Simulation summary

Q: What does HSE06 give for NbTe₂Br₂ in No. 12?
A: The calculated VBM–CBM gap is 0.74 eV.

Task: estimate the r2SCAN result for SrZrBi in No. 139 (spin polarisation off).
Answer: calculated VBM–CBM gap 0.00 eV

Task: estimate the DD-r2SCANH with spin-orbit coupling result for K2NiF4-type caesium tetrachlorocadmate.
Answer: calculated VBM–CBM gap 6.52 eV
Experiment gives Cs2CdCl4 (Ruddlesden-Popper n=1, I4/mmm) an optical gap of 4.91 eV (nanostructure, 11 nm, diffuse reflectance UV-vis).

Task: estimate the HSE06 result for Bi₂Se₂S in No. 62.
Answer: calculated VBM–CBM gap 1.59 eV

Q: What does DD-r2SCANH with spin-orbit coupling give for Fe₂SeS₃ in No. 6?
A: The calculated VBM–CBM gap is 1.53 eV.

Q: What does r2SCAN+rVV10 give for LaBiTe₃ in No. 166?
A: The calculated VBM–CBM gap is 0.78 eV.

Q: What does r2SCAN+rVV10 give for GdSiCl in P-3m1?
A: The calculated VBM–CBM gap is 0.00 eV.

Task: estimate the HSE06 result for EuO (europium(II) oxide) in No. 225.
Answer: calculated VBM–CBM gap 0.22 eV
Measurements on EuO (Fm-3m) find a band gap of 1.12 eV (rocksalt, 298 K).

Task: estimate the HSE06 result for CsClO4 in P4/nmm.
Answer: calculated VBM–CBM gap 7.59 eV

Task: estimate the HSE06 result for KF·2H₂O in No. 26.
Answer: calculated VBM–CBM gap 7.27 eV

Task: estimate the DD-r2SCANH with spin-orbit coupling result for RbNaTe in No. 129.
Answer: calculated VBM–CBM gap 3.57 eV

Task: estimate the r2SCAN+U+rVV10 result for FeOsCl₈ in No. 71.
Answer: calculated VBM–CBM gap 0.53 eV

Task: estimate the r2SCAN result for Be2AlF7 in P-4m2.
Answer: calculated VBM–CBM gap 9.20 eV

Task: estimate the HSE06 result for Li₂ZrBr₄Cl₂ in No. 9.
Answer: calculated VBM–CBM gap 3.99 eV

Task: estimate the HSE06 result for CoBr2Cl2 in P-3m1.
Answer: calculated VBM–CBM gap 1.30 eV

Q: What does r2SCAN give for LiMn₂Ti₃O₈ in No. 12?
A: The calculated VBM–CBM gap is 0.11 eV.

Q: What does HSE06 give for Zn₃H₂Cl₄ in No. 43?
A: The calculated VBM–CBM gap is 5.93 eV.

Task: estimate the r2SCAN+rVV10 result for Fr₂YBr₅ in No. 123.
Answer: calculated VBM–CBM gap 4.02 eV

Task: estimate the r2SCAN+rVV10 result for K₃As₇ in No. 173.
Answer: calculated VBM–CBM gap 1.78 eV

Task: estimate the r2SCAN result for Li2MnCl4 in C2/m.
Answer: calculated VBM–CBM gap 3.46 eV

Q: What does r2SCAN+U give for ZnVBrCl₃ in No. 26?
A: The calculated VBM–CBM gap is 1.99 eV.

Task: estimate the GW (G₀W₀@HSE06) result for KTlH₂S₂ in No. 87.
Answer: calculated VBM–CBM gap 3.79 eV

Q: What does r2SCAN give for Hf₅Al₃B in No. 193?
A: The calculated VBM–CBM gap is 0.00 eV.

Task: estimate the HSE06 result for Na2LiSe3 in Pm (no spin).
Answer: calculated VBM–CBM gap 0.73 eV